DFT results

We ran DFT-r2SCAN on YPt₄Al [I4/mmm, tetragonal] and found that its ΔHf is -1.12 eV/atom.
We ran DFT-r2SCAN on a (112̄0)-oriented Zn₈Al₇SbAs₈S₈ surface [R3m, rhombohedral] and found that its surface energy σ is 0.54 J m⁻².
We ran DFT-r2SCAN on La₄O₅Te [I4̄m2, tetragonal] and found that its K0 is 83 GPa.
We ran DFT-r2SCAN on Si₂₉Te [I4̄, tetragonal] and found that its shear modulus is 44 GPa and its Young modulus is 113 GPa.
When palmierite-type Ba₃V₂O₈ is calculated with DFT-r2SCAN, the volume per atom is 15.9 Å³ per atom. In experiments on it, the volume is 15.88 Å³/atom (diffraction).
When Nb₂TeSe₃I₄ [Cm, monoclinic] is calculated with r2SCAN+rVV10, the volume per atom is 31.0 Å³ per atom.
When Sc₈In₂₃MoS₄₈ [R3, rhombohedral] is calculated with DFT-r2SCAN, the ΔHf is -1.08 eV/atom.
When NaAl₂TaN₄ [R3̄m, rhombohedral] is calculated with r2SCAN+rVV10, the magnetization M is 0.00 μ_B/atom.
When Heusler Ru2TaAl [Fm-3m] is calculated with DFT-r2SCAN, the average surface energy γ_avg of the Wulff particle is 3.08 J m⁻², the flatness of the equilibrium crystal habit is 1, the elongation of the equilibrium crystal shape is 1, the sphericity of the equilibrium crystal shape is 0.95 and the energy of formation for a particle 5 nanometres in size is -0.481 eV/atom.
When RaRh₂P₄ [I4/mmm, tetragonal] is calculated with DFT-r2SCAN, the ΔHf is -0.81 eV/atom.
When W₉TeO₃₀ [P2₁/m, monoclinic] (spin polarisation off) is calculated with DFT-HSE06, the volume per atom is 13.7 Å³ per atom.
We ran DFT-r2SCAN on the hydrogen interstitial in ordered Hf₀.₂₅Ti₀.₇₅C [Pm3̄m, cubic] and found that its binding energy of an extra hydrogen atom to the host lattice is -0.74 eV, its ΔV on adding one H atom is 2.7 Å3 and its change in total magnetic moment of the cell on adding one H atom is 0.00 Bohr magnetons.
When LiTcO4 [Cmcm] is calculated with DFT-r2SCAN, the computed band gap is 3.45 eV.
When a (110)-oriented BeGeTeO₆ surface [P4₂nm, tetragonal] is calculated with HSE06, as a correction to r2SCAN+rVV10 (remark: about 0.7 eV more on a face of like energy), the HSE06 depth of the valence band maximum below the vacuum level is 8.95 eV and the electron affinity χ of the lowest-energy surface calculated with HSE06 is 5.35 eV.
When InSb₃Se₆ [P2₁/m, monoclinic] is calculated with r2SCAN+rVV10, the ΔHf is -0.38 eV/atom.
We ran DFT-r2SCAN on AgMgAsS3 [P213] and found that its density is 3.77 g/cc, its decomposition energy (negative if stable) is 59 meV atom⁻¹ and its cohesive energy is 3.34 eV/atom.
When a (100)-oriented Fe₅Ga₂Al surface [I4/mmm, tetragonal] is calculated with the study of adsorption in BEEF-vdW (on RPBE's structures), the BEEF-vdW ensemble spread in ΔE_ads(COOH) is 0.21 eV, the spread of the binding energy difference between adsorbed COOH and HCOO across the BEEF-vdW ensemble is 0.22 eV and the BEEF-vdW ensemble spread in ΔE_ads(HCOO) is 0.28 eV.
We ran r2SCANh on TlAg16Al15Te8S24 [P1] and found that its volume per atom is 23.6 Å³ per atom.
We ran DFT-r2SCAN on a (110)-oriented ordered CoGa₀.₅Al₀.₅ surface [Fm3̄m, cubic] (remark: on (110), next to Co) and found that its DFT-r2SCAN reaction barrier for CH₄ dissociation starting from the free molecule and clean surface is 0.79 eV, its DFT-r2SCAN transition-state energy for bond cleavage in CH₄ is 0.79 eV and its DFT-r2SCAN energy of side-by-side CH₄ dissociation products is 0.36 eV.
We ran r2SCAN+rVV10 on β-PbO and found that its E_exf is 22.6 meV/Å^2.
We ran r2SCAN+rVV10 on the (101) surface of SrHfO3 [Pnma] and found that its surface energy σ is 1.52 J m⁻².
When a (112̄0)-oriented ordered Ga₀.₇₅Al₁.₂₅O₃ surface [R3c, rhombohedral] is calculated with DFT-r2SCAN, the surface energy σ is 2.02 J m⁻².
When K₄Pd(PO₄)₂ [C2/m, monoclinic] is calculated with DFT-HSE06, the computed band gap is 4.16 eV.
We ran DFT-r2SCAN on FeHf₂₉N₄₀ [C2/m, monoclinic] and found that its ΔHf is -1.78 eV/atom.